With DFT (r2SCAN), we obtain for wurtzite-type AlN with indium substituted on 8.33% and yttrium on 8.33% of the cation sites (stress-free, one quasi-random Al40In4Y4N48 cell) (remark: not checked against measurements) a unit-cell parameter a of 3.202 Å and a c-axis lattice parameter of 5.100 Å.
Calculations on IrGa2 [Cmcm] (axes a < c < b) with DFT (r2SCAN) yield an a-axis lattice constant of 3.887 Å, a cell length b of 12.995 Å and a c-axis lattice parameter of 10.905 Å. When it is measured, a = 3.902, b = 12.992, c = 10.881 Å (diffraction, on the paper's own axes).
Calculations on a rutile TiO$_{2}$ supercell (8 formula units) containing 1 oxygen vacancy and 2 Ga substituting for Ti (lowest arrangement found, (101) film clamped to the lattice of SnO2, space group P1, the ideal rutile cell's axes) with DFT-PBEsol (remark: not checked against measurements; for one orientation of the dopants) yield a cell parameter a of 4.737 Å, a b-axis length of 4.772 Å, a c-axis lattice constant of 2.949 Å, a cell volume divided by the number of formula units of 33.22 Å3 and a greatest deviation of any interaxial angle from 90° of 3.7 degrees.
Calculations on LiPtGa$_{2}$ [Fm$\bar{3}$m] with DFT-PBEsol yield an a-axis lattice constant of 6.0861 Å. In the lab, it shows a = 6.055 Å (diffraction).
With DFT-PBEsol, we obtain for La,F-codoped polar orthorhombic Hf$_{0.5}$Zr$_{0.5}$O$_{2}$ (Pca2₁) with La on 3.12% of cation sites and F on 1.56% of anion sites (stress-free, one quasi-random Zr16Hf15LaO63F cell) (remark: not checked against measurements) a unit-cell parameter a of 5.259 Å, a b-axis lattice constant of 5.057 Å and a c-axis lattice parameter of 5.081 Å.
With DFT (LDA), we obtain for rs-AlN with 6.25% Zr and 2.08% charge-compensating vacancies on the cation sites (stress-free, one quasi-random Al44Zr3N48 cell) (remark: not checked against measurements) a unit-cell parameter a of 4.061 Å.
Calculations on Li2AuGe [F-43m] with DFT-PBEsol yield an a-axis lattice constant of 6.146 Å. In the lab, it shows a = 6.17 Å (diffraction).
Calculations on wurtzite GaN with Sc on 20.8% of the cation sites (stress-free, one quasi-random Ga38Sc10N48 cell) with DFT (LDA) yield a unit-cell parameter a of 3.222 Å and a c-axis lattice parameter of 5.157 Å.